Calculated properties

compound & space group & case & functional & calculated band-gap energy [eV] & experimental value \\
\hline
MgIrZn & Amm2 & - & HISS & 0.00 & - \\
In3N2As & Cm & - & r2SCAN & 0.00 & - \\
Al3InP2Sb2 & Cm & +2% biaxial strain in the (001) plane, other dimensions held & RS-DDH & 1.49 & - \\
GaCsAsH & P3m1 & - & GW (G0W0@PBE) & 1.44 & - \\
Al2GaP2Sb & Imm2 & - & HSEsol & 1.39 & - \\
LaMg3 & P6_3/mmc & - & r2SCAN & 0.00 & LaMg3 (Fm-3m): band gap = 0 eV (a metal, no gap) \\
GaAgMg2Te4 & I-42m & +1.5% uniaxial strain along [001] & r2SCAN & 1.74 & - \\
Hf6CNO & P312 & -4.5% uniaxial strain along [1-100] & r2SCAN+SOC & 0.00 & - \\
luzonite-type Ga3InAs4 & - & - & HSE06 & 0.92 & In0.25Ga0.75As (alloy, F-43m): band gap = 1.18 eV (film, strained on GaAs, optical measurement) \\
AgPdSc & Fmm2 & - & HSEsol & 0.00 & - \\
LuLaS2 & R-3m & - & HSE06 & 0.00 & - \\
IrPt3Rh4 & R-3m & - & HSE06 & 0.00 & - \\
AlGa3N2AsSb & Pmm2 & - & r2SCAN & 0.00 & - \\
AgZrMg & P6_3/mmc & - & TM & 0.00 & - \\
Sn2ZnLa3 & P4/mmm & - & LDA & 0.00 & - \\
NaNCO & R-3 & on the lattice of AgNCO & LDA & 4.96 & - \\
alpha-Si3N4 & P31c & +4.5% biaxial strain in the (11-20) plane, other dimensions held & r2SCAN+D3(BJ) & 4.74 & unstrained Si3N4 (P31c): optical gap = 5.6 eV (powder, diffuse reflectance edge) \\
In6N2P3As & P3m1 & - & AM05 & 0.00 & - \\
Pt2TiZrSi2 & P-4m2 & -4.5% biaxial strain in the (001) plane, other dimensions held & HSE06 & 1.67 & - \\
rutile WO2 & - & - & HSEsol+SOC & 0.00 & - \\
Zr2BiNaO6 & R3 & - & WC & 3.31 & - \\
RhSn2 & I4/mcm & - & LDA & 0.00 & band gap = 0 eV (C16, a metal, no gap) \\
Ni7Ge & Fm-3m & +1.2% biaxial strain in the (001) plane & MS1 & 0.00 & - \\
InVTiC & P-6m2 & - & r2SCAN & 0.00 & - \\